Calculated properties

Calculations on Ca3 In3 Sn2 (space group Cmcm, No. 63) with GGA-PBEsol (remark: without LO-TO splitting) yield an ω_max(Γ) of 176 1/cm.
With GGA-PBEsol, we obtain for Cs1 Lu1 Te2 (space group R-3m, No. 166) an electron effective mass m* of 0.39 m0.
With PET-OMAD-S (machine-learned potential), we obtain for the Te_Br defect (site 2 of 2) in Br4 F2 Rb2 Ta1 (space group C2/m, No. 12) (1 out of 16) a substitution energy of 1.03 eV.
With HSE06, we obtain for the (100) B2 Ti2 W1 surface (space group P4/mbm, No. 127) (12.0 Å thick film) an E_vac − EF of 3.86 eV.
With r²SCAN, we obtain for the Li_Zn defect (site 1 of 5) in Mg3 Se4 Te4 Zn5 (space group Pm, No. 6) (1 out of 10) a unit cell dimension a of 10.20 angstrom, a b-axis lattice constant of 4.152 angstrom, a c of 10.26 angstrom, an average distance from the dopant site to its 4 nearest neighbors of 2.668 angstrom and a ΔV/V (per-atom volumes) of -0.073 %.
Calculations on the Mn_Ti defect in In3 Ir1 Pd1 Ti3 (space group P-6, No. 174) (1 out of 9) with LDA yield a density of states within about 0.4 eV of the Fermi energy of 0.758 states/eV per atom, a spin polarization ratio near the Fermi energy of 0.71 %, a total spin magnetic moment of the cell of 3.967 Bohr magnetons and a maximum site-projected spin moment of 3.751 Bohr magnetons.
Calculations on Ga1 Ru4 Ta3 (space group C2/m, No. 12) with r²SCAN yield a density of states within about 0.4 eV of the Fermi energy of 0.618 states/eV per atom.
Calculations on the Fe_Co defect (site 1 of 4) in Co9 Mn1 V2 (space group P4/mmm, No. 123) (5.56% Fe substitution) with GGA-PBEsol (remark: doubtful) yield a unit cell dimension a of 3.460 angstrom, a c of 10.37 angstrom, an average distance from the dopant site to its 12 nearest neighbors of 2.432 angstrom and a ΔV/V (per-atom volumes) of 0.224 %.
Calculations on the (110) Al1 C1 Y1 surface (space group Cmcm, No. 63) (6.5 Å thick film) with GGA-PBEsol yield an E_vac − EF of 3.15 eV.
Calculations on C1 N3 Nb2 Ti2 (space group P4/mmm, No. 123) with GGA-PBEsol yield a softest optical mode frequency at q = 0 (negative if unstable) of 136.7 1/cm.
With TM, we obtain for Ga1 Nb1 Pd1 (space group I4mm, No. 107) a density of states within about 0.2 eV of the Fermi energy of 0.401 states/eV per atom and a mean Fermi velocity ⟨vF⟩ of 4.878 10⁵ m/s.
Calculations on Ni substituting for Pd (site 1 of 7) in Pd13Au3 (space group Amm2) (1 in 26) with BEEF-vdW yield a density of states within about 0.4 eV of the Fermi energy of 1.429 states/eV per atom and a maximum site-projected spin moment of 0.969 Bohr magnetons.
Calculations on a neutral Ba vacancy (site 2 of 3) in Ba3LaTi4O12 (space group P4/mmm) (40-atom cell, from the pure elements) with BEEF-vdW (remark: doubtful: it includes the strain energy of another functional's geometry) yield a defect formation energy of 3.80 eV.
With HSE06, we obtain for the (11-20) Hf1 Mo1 N4 Ti2 surface (space group P-3m1, No. 164) (7.3 Å thick film) (remark: doubtful: it includes the strain energy of another functional's geometry) a γ_surf of 2.27 J m-2.
With r²SCAN, we obtain for Cu8 Ga1 Ge1 Zn2 (space group P-1, No. 2) a density of states within about 0.4 eV of the Fermi energy of 0.252 states/eV per atom.
With MACE-MPA-0 (machine-learned potential), we obtain for the Li_i^× defect in Ge1 Si1 (space group P-1, No. 2) (Si-rich case, periodic cell with 32 atoms) a defect formation energy of -0.01 eV.
With HSE06, we obtain for the Mn_Mg defect in Au1 Ga3 Mg3 Pd2 (space group P-62m, No. 189) (1 out of 9) a substitution energy of 0.31 eV.
With r2SCAN+rVV10, we obtain for Cd1 Fe2 O4 (space group I41/amd, No. 141) a maximum site-projected spin moment of 4.026 Bohr magnetons.
Calculations on C2 Si1 Ti1 (space group Pmc21, No. 26) with SCAN yield a direction-averaged hole mass mh (harmonic mean) of 0.544 m0.
Calculations on Ag2 Au4 Cd1 Li2 (space group C2/m, No. 12) with r2SCAN+D4+SOC yield a density of states within about 0.4 eV of the Fermi energy of 0.256 states/eV per atom.
With r²SCAN, we obtain for La3Pt4Ge2Si2 (space group Immm) a density of states within about 0.4 eV of the Fermi energy of 0.592 states/eV per atom.
With MS-PBEl, we obtain for the (110) surface of K3NbO2S2 (space group Fmm2) (17.2 Å film) an EA of 2.02 eV.
Calculations on the Cd_Al defect (site 3 of 3) in Al3 Hf1 Ni4 (space group P4/mmm, No. 123) (1 out of 12) with r2SCAN+SOC yield a density of states within about 0.4 eV of the Fermi energy of 0.518 states/eV per atom.
With HSE06+D3(BJ), we obtain for β-GaSe a calculated largest energy gap near the Fermi level of 1.888 eV and a calculated HOMO-LUMO gap of 1.888 eV. When it is measured, the band gap is 1.98 eV (295 K, optical absorption).
Calculations on Pd substituting for Cu (site 2 of 2) in La2Cu3Ga (space group Fmmm) (16.7% Pd) with r²SCAN yield a density of states within about 0.4 eV of the Fermi energy of 0.734 states/eV per atom.
Calculations on a neutral Ag-on-Cu antisite in Ag5Cu2 (space group C2/m) (35-atom cell, Cu-rich) with r²SCAN yield a defect formation energy of -0.06 eV.
With GGA-PBEsol, we obtain for Pd substituting for Rh (11-fold site) in ZrRh5Si (space group P4/mmm) (1 in 20) a substitution energy of -0.20 eV.
Calculations on Bi4 Cl4 S1 Se3 (space group Pm, No. 6) with vdW-DF-C09 yield an electron effective mass m* of 0.32 m0.
With r2SCAN+D3(BJ), we obtain for the (10-10) Pt1 Si1 Zr1 surface (space group P-62m, No. 189) (3.8 Å thick film) (remark: doubtful) an E_vac − EF of 4.74 eV.
With MACE-MPA-0+D3(BJ) (machine-learned potential), we obtain for CdHg2S3 (space group Cc) an isotropic shear modulus μ (Hill approximation) of 12.83 GPa, a VRH Young's modulus of 35.76 GPa, a highest Γ-point phonon frequency of the simulation cell of 280.4 1/cm, a VRH Poisson's ratio of 0.394, a speed of sound (longitudinal, polycrystalline) of 3.349 km s⁻¹ and an isotropic aggregate VS of 1.401 km s⁻¹.
With GGA-PBEsol, we obtain for the V_Ba^× defect in Au6 Ba2 Sr1 (space group P-31m, No. 162) (supercell of 27 atoms) (remark: doubtful: the average over energy may be far from the value at the Fermi level itself, and can even change the other way) a density of states within about 0.4 eV of the Fermi energy of 0.299 states/eV per atom.
Calculations on a two-dimensional structure of Cl4 Ga1 O1 Ta1 (space group C2, No. 5) (2 monolayers) with HISS+SOC yield a VBM depth below vacuum of 7.85 eV.